Computed values

formula; symmetry; case; functional; volume [Å³ per atom]; expt.
MoTi2Cr2N5; R3m; -; SevenNet-l3i5 (machine-learned potential); 9.3; -
wurtzite silicon carbide; -; ε_[11-20] = -1.5%, uniaxial; Tersoff (force field); 10.3; unstrained SiC (P63mc): volume 10.34 Å³/atom (diffraction)